Comparing methods with experiment: formation energy

CoI2 (P-3m1)
- experiment: -89 kJ/mol, or -0.307 eV/atom (formation enthalpy, 298 K)
- experiment: -88.7 kJ/mol, or -0.306 eV/atom (formation enthalpy, 298 K)
- calculated, rev-vdW-DF2: -0.327 eV/atom

trigonal Bi2Ge2Te5
- experiment: -210 kJ/mol, or -0.2418 eV/atom (formation enthalpy, powder, 298 K, EMF of concentration cells)
- calculated, DFT (LDA): -0.136 eV/atom
- calculated, rev-vdW-DF2: -0.16 eV/atom
- calculated, r²SCAN+D4: -0.149 eV/atom

Be4B (P4/nmm)
- experiment: -18.8 kcal/mol, or -0.163 eV/atom (formation enthalpy, 298 K)
- calculated, DFT-PBEsol: -0.013 eV/atom
- calculated, DFT-PBE: -0.017 eV/atom
- calculated, hybrid DFT (HSE06): -0.017 eV/atom

orthorhombic GeS (Pnma)
- experiment: -69 kJ/mol, or -0.358 eV/atom (formation enthalpy, 298 K)
- calculated, DFT-PBEsol: -0.308 eV/atom
- calculated, DFT (LDA): -0.385 eV/atom
- calculated, DFT (r2SCAN): -0.257 eV/atom

Y2Zn17 (R-3m)
- experiment: -533 kJ/mol, or -0.291 eV/atom (formation enthalpy, 298 K, Zn vapour pressure)
- calculated, DFT-PBEsol: -0.266 eV/atom
- calculated, DFT (r2SCAN): -0.283 eV/atom
- calculated, DFT-PBE: -0.236 eV/atom

ZnC2O4 (P21/c)
- experiment: -984.7 kJ/mol, or -1.458 eV/atom (formation enthalpy, powder)
- calculated, hybrid DFT (HSE06): -1.291 eV/atom
- calculated, r²SCAN+rVV10: -1.371 eV/atom
- calculated, DFT (r2SCAN): -1.336 eV/atom

NdCl3·6H2O (P2/c)
- experiment: -2897 kJ/mol for NdCl3(H2O)6, or -1.365 eV/atom (formation enthalpy, 298.15 K)
- experiment: -2874.2 kJ/mol for NdCl3(H2O)6, or -1.354 eV/atom (formation enthalpy, 298.15 K, solution calorimetry)
- experiment: -2863 kJ/mol for NdCl3(H2O)6, or -1.349 eV/atom (formation enthalpy, monoclinic, 298 K)
- calculated, r²SCAN+rVV10: -1.408 eV/atom

Sb4O5Cl2 (P21/c)
- experiment: -346.9 kcal/mol, or -1.368 eV/atom (formation enthalpy, 298 K)
- calculated, rev-vdW-DF2: -1.347 eV/atom
- calculated, r²SCAN+rVV10: -1.405 eV/atom